First-principles data

Crystal & Symmetry & Case & Functional & V/N [Å3/atom] & expt. \\
\hline
tetragonal ScW & P4/nmm & - & DFT-r2SCAN & 20 & - \\
monoclinic Ru$_{2}$CuSn & P2$_{1}$/m & spin polarization neglected & DFT-r2SCAN & 15 & - \\
triclinic Pd$_{2}$HfO$_{5}$ & P$\bar{1}$ & - & DFT-r2SCAN & 12 & - \\
monoclinic Na$_{3}$TbHfO$_{5}$ & C2/c & - & DFT-r2SCAN & 13 & - \\
monoclinic CuAsF$_{5}$ & P2$_{1}$ & - & r²SCAN+rVV10 & 13 & - \\
rhombohedral Be$_{2}$Co(BO$_{3}$)$_{2}$ & R$\bar{3}$ & - & r²SCAN+U+rVV10 & 9 & - \\
monoclinic ZnHfS$_{3}$ & P2$_{1}$/m & spin polarization neglected & r²SCAN+rVV10 & 22 & - \\
Cr2Mo2Te5 & P63/mmc & - & r²SCAN+rVV10 & 26 & - \\
triclinic Bi$_{2}$IrO$_{7}$ & P$\bar{1}$ & - & r²SCAN+rVV10 & 13 & - \\
tetragonal Ge$_{2}$IrO$_{6}$ & P$\bar{4}$2$_{1}$m & - & DFT-r2SCAN & 10 & - \\
triclinic MnScO$_{3}$ & P$\bar{1}$ & - & r²SCAN+U & 11 & - \\
triclinic Rh$_{2}$ZrS$_{5}$ & P$\bar{1}$ & - & r²SCAN+rVV10 & 19 & - \\
tetragonal VSe$_{2}$O$_{6}$ & P4cc & - & r²SCAN+U+rVV10 & 13 & - \\
TeO3 & Fddd & - & DFT-r2SCAN & 14 & TeO3 (R-3c): volume = 11.35 Å³/atom (diffraction) \\
Cu3Sn2O5 & Cmc21 & - & r²SCAN+rVV10 & 12 & - \\
tetragonal NiBe$_{3}$O & P$\bar{4}$m2 & - & DFT-r2SCAN & 8 & - \\
tetragonal Bi$_{2}$Cd$_{5}$O$_{8}$ & I4/mmm & - & DFT-r2SCAN & 14 & - \\
monoclinic Hg$_{4}$SiO$_{4}$ & Cc & - & r²SCAN+rVV10 & 17 & - \\
Fe3O3(OH)3·H2O & P1 & - & r²SCAN+U+rVV10 & 8 & - \\
orthorhombic In$_{3}$SbS$_{4}$ & Pnma & - & r²SCAN+rVV10 & 26 & - \\
orthorhombic NbMoMn$_{3}$P$_{5}$ & Pnma & - & r²SCAN+rVV10 & 14 & - \\
rhombohedral Mg$_{2}$Ge$_{2}$Te$_{3}$ & R$\bar{3}$m & - & optB86b-vdW & 28 & - \\
monoclinic CoSi & C2/m & - & DFT-r2SCAN & 12 & - \\
tetragonal BeTl$_{2}$GeSb$_{4}$ & I$\bar{4}$ & - & DFT-r2SCAN & 31 & - \\